Calculations on Lu2Co3NiSi4 in Ibam (Ibam order with 50% unlike pairs) with PET-OMat-S (machine-learned potential) yield a polycrystalline shear wave velocity of 3.205 km s⁻¹ and an elastic Debye temperature θD of 437.2 K.
With PBEsol, we obtain for TiNiSi₃ in Cmmm a DOS near EF (about ±0.2 eV) of 0.282 states/eV per atom, an arithmetic mean of the Voigt and Reuss shear moduli of 80.67 GPa, a Hill Young's modulus EH of 205.6 GPa, a ν (Hill average) of 0.275, a polycrystalline P-wave velocity of 7.572 km s⁻¹ and a polycrystalline shear wave velocity of 4.221 km s⁻¹.
Calculations on Ta₅Sb in P2/m with SevenNet-l3i5 (machine-learned potential) (remark: doubtful: it relaxed to a cell whose proportions differ from the given one's by over 8%) yield a ΔHf of 0.01 eV per atom.
With GAM, we obtain for Zr₆NiSn₂ in P-62m a DOS near EF (about ±0.2 eV) of 0.828 states/eV per atom.
Calculations on Mg₃Pd₄Al in I4/mmm with PBEsol yield a DOS near EF (about ±0.2 eV) of 0.406 states/eV per atom.
Calculations on KMoOsO₆ in P-31m with r²SCAN yield a ΔHf of -1.67 eV per atom.
With PBEsol, we obtain for ScHf₂N₃ in P-3m1 a min. optical phonon freq. at Γ (imag. as negative) of 109.7 1/cm.
With PET-MAD-S 1.6 (machine-learned potential), we obtain for Rb₂Se₅ in C2/m a volume per atom of 31.7 Å³ per atom. Measurements on Rb2Se5 (P212121) find a volume of 32.22 Å³/atom (diffraction).